compound  symmetry  case  method  remark  result  expt.
ordered Ga₀.₈In₀.₂N  R-3m, #166  -0.5% biaxial strain in the (0001) plane  PBEsol  -  a 3.029 angstrom; unit-cell parameter c 37.51 angstrom; ρ_calc 7.750 g/cc; average nearest-neighbor distance 2.133 angstrom; smallest first-neighbour distance of nitrogen 2.107 angstrom; maximum first-shell N–neighbour separation r_max 2.265 angstrom  -
YSc2AlN4  R3m  -  r2SCAN  -  a 3.189 angstrom; unit-cell parameter c 31.05 angstrom; ρ_calc 4.770 g/cc; average nearest-neighbor distance 2.226 angstrom  -
CdZnP₂S₆  C2, #5  +2% biaxial strain in the (001) plane  PBE+D3(BJ)  -  a 6.179 angstrom; cell length b 10.70 angstrom; unit-cell parameter c 6.688 angstrom; ρ_calc 3.405 g/cc; average nearest-neighbor distance 2.166 angstrom; smallest first-neighbour distance of zinc 2.577 angstrom  -
ScAlO3  R3c  -  r2SCAN  -  a 5.068 angstrom; unit-cell parameter c 13.16 angstrom; ρ_calc 4.082 g/cc; average nearest-neighbor distance 1.910 angstrom; smallest first-neighbour distance of aluminum 1.872 angstrom; maximum first-shell Al–neighbour separation r_max 1.969 angstrom  ScAlO3 (perovskite, Pnma): density 4.28 g/cm³
ordered PdGe₀.₂₅Si₀.₇₅  Pm, #6  +1.2% biaxial strain in the (001) plane  PBEsol  -  a 5.711 angstrom; cell length b 3.479 angstrom; unit-cell parameter c 6.062 angstrom; ρ_calc 8.033 g/cc; average nearest-neighbor distance 2.451 angstrom; smallest first-neighbour distance of germanium 2.508 angstrom  -
CoAuGe₂  Pmn2₁, #31  -1.5% uniaxial strain along [100]  PBE  -  a 3.586 angstrom; cell length b 5.783 angstrom; unit-cell parameter c 6.171 angstrom; ρ_calc 10.41 g/cc; average nearest-neighbor distance 2.446 angstrom; smallest first-neighbour distance of gold 2.484 angstrom  -
FeSi-type RuSi  P213  at 6 GPa  PBE  -  a 4.693 angstrom; ρ_calc 8.297 g/cc; average nearest-neighbor distance 2.382 angstrom; smallest first-neighbour distance of ruthenium 2.382 angstrom; maximum first-shell Ru–neighbour separation r_max 2.875 angstrom; ΔV/V -2.675 %  RuSi (FeSi type, P213) at ambient pressure: a = 4.703 Å, density 8.25 g/cm³
Ga₂AlAs₃  I-4m2, #119  +1% uniaxial strain along [110]  PBE  -  a 4.081 angstrom; unit-cell parameter c 17.13 angstrom; ρ_calc 4.554 g/cc; average nearest-neighbor distance 2.488 angstrom; smallest first-neighbour distance of aluminum 2.484 angstrom; maximum first-shell Al–neighbour separation r_max 2.484 angstrom  -
NaCuF₂  P4/mmm, #123  -  PBE  -  a 3.305 angstrom; unit-cell parameter c 4.554 angstrom; ρ_calc 4.156 g/cc; average nearest-neighbor distance 2.277 angstrom  -
fcc lead  -  at 1 GPa  PBEsol  -  a 4.902 angstrom; ρ_calc 11.68 g/cc; average nearest-neighbor distance 3.466 angstrom; smallest first-neighbour distance of lead 3.466 angstrom; maximum first-shell Pb–neighbour separation r_max 3.466 angstrom; ΔV/V -1.981 %  Pb (Fm-3m) at ambient pressure: density 11350 kg/m³ (293 K); Pb (fcc, Fm-3m) at ambient pressure: a = 4.94 Å (293 K)
monoclinic nickel tungstate  -  -  r2SCAN  not the ground state  a 4.583 angstrom; cell length b 5.661 angstrom; unit-cell parameter c 4.903 angstrom; ρ_calc 8.004 g/cc; average nearest-neighbor distance 1.874 angstrom; β angle of the conventional unit cell 90.16 degrees  a = 4.599, b = 5.664, c = 4.91 Å (powder X-ray diffraction, on the paper's own axes)
HfGeSi₄N₈  I-4, #82  +1% uniaxial strain along [001]  PBEsol  -  a 6.716 angstrom; unit-cell parameter c 6.665 angstrom; ρ_calc 5.253 g/cc; average nearest-neighbor distance 1.768 angstrom; smallest first-neighbour distance of hafnium 1.997 angstrom; maximum first-shell Hf–neighbour separation r_max 1.997 angstrom  -
CsCu₂Cl₃  Cmcm, #63  -  r2SCAN  -  a 9.812 angstrom; cell length b 12.21 angstrom; unit-cell parameter c 5.262 angstrom; ρ_calc 3.859 g/cc; average nearest-neighbor distance 2.509 angstrom; smallest first-neighbour distance of cesium 3.502 angstrom  a = 9.49, b = 11.88, c = 5.61 Å (diffraction, on the paper's own axes)
TaNbSe₅  Cm, #8  -3% uniaxial strain along [001]  PBE  -  a 10.14 angstrom; cell length b 8.654 angstrom; unit-cell parameter c 6.493 angstrom; ρ_calc 5.127 g/cc; average nearest-neighbor distance 2.401 angstrom; smallest first-neighbour distance of tantalum 2.356 angstrom  -
PbSiP₂  R3m, #160  -  rev-vdW-DF2  -  a 3.759 angstrom; unit-cell parameter c 25.73 angstrom; ρ_calc 4.703 g/cc; average nearest-neighbor distance 2.356 angstrom  -
Sr2InVO6  P4/mmm  -  r2SCAN  -  a 4.014 angstrom; unit-cell parameter c 7.989 angstrom; ρ_calc 5.638 g/cc; average nearest-neighbor distance 2.100 angstrom  -
Ti₄CN₃  R-3m, #166  -3% biaxial strain in the (0001) plane  PBE  -  a 2.927 angstrom; unit-cell parameter c 30.14 angstrom; ρ_calc 5.468 g/cc; average nearest-neighbor distance 2.097 angstrom; smallest first-neighbour distance of nitrogen 2.094 angstrom; maximum first-shell N–neighbour separation r_max 2.130 angstrom  -
full-Heusler Co₂FeAl  -  -  PBE  -  a 5.711 angstrom; ρ_calc 7.157 g/cc; average nearest-neighbor distance 2.473 angstrom; smallest first-neighbour distance of cobalt 2.473 angstrom; maximum first-shell Co–neighbour separation r_max 2.473 angstrom  a = 5.73 Å (298 K)
Ni₃Ag₃Sn₂  P-4m2, #115  -  PBE  -  a 4.323 angstrom; unit-cell parameter c 6.828 angstrom; ρ_calc 9.592 g/cc; average nearest-neighbor distance 2.708 angstrom; smallest first-neighbour distance of silver 2.712 angstrom; maximum first-shell Ag–neighbour separation r_max 3.414 angstrom  -
HfNi₂Si₂  I4/mmm, #139  -1% biaxial strain in the (001) plane  PBEsol  -  a 3.674 angstrom; unit-cell parameter c 9.708 angstrom; ρ_calc 8.924 g/cc; average nearest-neighbor distance 2.360 angstrom; smallest first-neighbour distance of nickel 2.240 angstrom; maximum first-shell Ni–neighbour separation r_max 2.240 angstrom  -
ScV₄Cu₃O₁₂  C2/m, #12  -  PBE+U  -  a 10.40 angstrom; cell length b 7.388 angstrom; unit-cell parameter c 7.355 angstrom; β angle of the conventional unit cell 134.5 degrees  -
δ-AuSn  P6₃/mmc, #194  -  PBEsol  -  a 4.328 angstrom; unit-cell parameter c 5.560 angstrom; ρ_calc 11.63 g/cc; average nearest-neighbor distance 2.820 angstrom  a = 4.32, c = 5.52 Å (NiAs type), density 11.74 g/cm³ (δ, NiAs type)
arsenic triselenide  C2/m, #12  +1% biaxial strain in the (100) plane  PBE+D3(BJ)  -  a 13.18 angstrom; cell length b 3.785 angstrom; unit-cell parameter c 9.373 angstrom; ρ_calc 5.530 g/cc; average nearest-neighbor distance 2.533 angstrom; smallest first-neighbour distance of selenium 2.457 angstrom  As2Se3 (C2/m): a = 13.37, b = 3.73, c = 9.31 Å (powder, diffraction, on the paper's own axes); unstrained As2Se3 (amorphous): density 4.61 g/cm³ (298 K)
KAgBrI  R3m  -  PBE  -  a 4.596 angstrom; unit-cell parameter c 22.11 angstrom; ρ_calc 4.356 g/cc; average nearest-neighbor distance 3.096 angstrom; smallest first-neighbour distance of iodine 2.997 angstrom; maximum first-shell I–neighbour separation r_max 2.997 angstrom  -
ordered W₀.₅Mo₀.₅O₃  Pm, #6  +3% biaxial strain in the (001) plane  rVV10  -  a 3.992 angstrom; cell length b 3.858 angstrom; unit-cell parameter c 7.016 angstrom; ρ_calc 5.958 g/cc; average nearest-neighbor distance 1.798 angstrom; smallest first-neighbour distance of oxygen 1.688 angstrom  -
TaVF  Cm  +2% biaxial strain in the (001) plane  LDA  -  a 4.461 angstrom; cell length b 3.120 angstrom; unit-cell parameter c 5.744 angstrom; ρ_calc 10.49 g/cc; average nearest-neighbor distance 2.110 angstrom; smallest first-neighbour distance of vanadium 2.028 angstrom  -
Co₂MoGe₃  Pmc2₁, #26  -  PBE  -  a 3.562 angstrom; cell length b 8.992 angstrom; unit-cell parameter c 5.341 angstrom  -
Sn2GeSe6  P-31m  +2.4% biaxial strain in the (0001) plane  r2SCAN+D3(BJ)  -  a 6.654 angstrom; unit-cell parameter c 6.090 angstrom; ρ_calc 5.575 g/cc; average nearest-neighbor distance 2.635 angstrom; smallest first-neighbour distance of tin 2.729 angstrom; maximum first-shell Sn–neighbour separation r_max 2.729 angstrom  -
In₄GaAs₃Sb₂  Cm, #8  +0.8% biaxial strain in the (010) plane  PBEsol  -  a 14.61 angstrom; cell length b 4.346 angstrom; unit-cell parameter c 10.76 angstrom; ρ_calc 5.570 g/cc; average nearest-neighbor distance 2.624 angstrom; smallest first-neighbour distance of antimony 2.668 angstrom  -
NbNO  I4₁md, #109  +1.5% biaxial strain in the (001) plane  PBEsol  -  a 3.962 angstrom; unit-cell parameter c 9.963 angstrom; ρ_calc 5.220 g/cc; average nearest-neighbor distance 1.931 angstrom; smallest first-neighbour distance of niobium 1.903 angstrom; maximum first-shell Nb–neighbour separation r_max 2.066 angstrom  -
Li₂TaNbO₆  R-3, #148  +3% uniaxial strain along [11-20]  PBE  -  a 5.239 angstrom; unit-cell parameter c 13.72 angstrom; ρ_calc 5.768 g/cc; average nearest-neighbor distance 2.002 angstrom; smallest first-neighbour distance of niobium 1.989 angstrom; maximum first-shell Nb–neighbour separation r_max 2.014 angstrom  -
BaNiCrF7  C2  -  PBE+U  -  a 10.93 angstrom; cell length b 9.988 angstrom; unit-cell parameter c 5.601 angstrom; β angle of the conventional unit cell 117.4 degrees  -